Within DFT (PBEsol), ZnMn2Se4 in Fd-3m, No. 227 (+0.5% strain applied along the [001] axis) is found to have a computed Eg of 0.00 eV. Within TPSS, Ag4PdAuSn2 in Pm, No. 6 (remark: doubtful: it includes the strain energy of another functional's geometry) is found to have a ΔHf of -0.15 eV per atom. MnCoB2 in P21/m was studied in DFT (PBE), where its density of states within about 0.2 eV of the Fermi energy equals 0.643 states/eV per atom, its spin polarisation near the Fermi level equals -47.42 % and its largest on-site spin moment equals 1.508 Bohr magnetons. Within revTPSS, WVC2 in Pmm2, No. 25 (+2% (001) biaxial strain) is found to have a density of states within about 0.2 eV of the Fermi energy of 0.730 states/eV per atom and an average electron speed at the Fermi level of 3.083 10⁵ m/s. ordered MgS0.25Se0.5Te0.25 in Pm, No. 6 was studied in DFT (PBEsol), where its ΔHf equals -1.16 eV per atom. Within revPBE, Ti in Fm-3m, No. 225 is found to have an average volume per atom of 17.8 A^3/atom. When Ti (P63/mmc) is measured, the volume is 17.66 Å³/atom (diffraction). Within PET-OMat-S (machine-learned potential), RbAu in Pm-3m, No. 221 is found to have a bulk modulus K of 12 GPa. ordered Zn2Ge0.5Si0.5O4 in I-4, No. 82 (sheared by +2.4% between the [001] and [100] axes) was studied in HSE06@PBE, where its computed direct band gap equals 4.323 eV. Within DFT (r2SCAN), CaGe2O5 in P-1, No. 2 is found to have a direction-averaged hole mass mh (harmonic mean) of 2.683 m0. InAu2N in P4/mmm, No. 123 was studied in DFT (PBEsol), where its average volume per atom equals 22.2 A^3/atom. Within LDA (VWN), ordered CoSi0.5Ge0.5 in P4/mmm, No. 123 (+1% strain applied along the [110] axis) is found to have a density of states within about 0.2 eV of the Fermi energy of 0.935 states/eV per atom, an average electron speed at the Fermi level of 2.793 10⁵ m/s, a spin polarisation near the Fermi level of -45.08 % and a largest on-site spin moment of 0.476 Bohr magnetons. Ba3SeTe2 in P3m1, No. 156 (ordered, space group P3m1, 31% unlike pairs) was studied in hybrid DFT (HSE06), where its computed Eg equals 2.39 eV. Within DFT (PBEsol), ordered Sc0.5In0.5N in Pm, No. 6 is found to have a me* of 0.38 m0. Within MACE-MPA-0 (machine-learned potential), Ga2AlN2Sb in P3m1, No. 156 is found to have an elastic stiffness c44 of 9.87 GPa and a ν_VRH of 0.316. Within DFT (r2SCAN), Na2TiWO6 in P4/mmm, No. 123 is found to have a density ρ of 5.359 g/cm3, a mean nearest-neighbour (NN) spacing of 2.027 angstrom, a lattice parameter along the a axis of 3.856 angstrom, a c of 7.786 angstrom and a ⟨d⟩ from the W site to its 6 NNs of 1.909 angstrom. Within MACE-MPA-0 (machine-learned potential), NdLa in R-3m, No. 166 (+1.5% (0001) biaxial strain) is found to have an average volume per atom of 37.1 A^3/atom.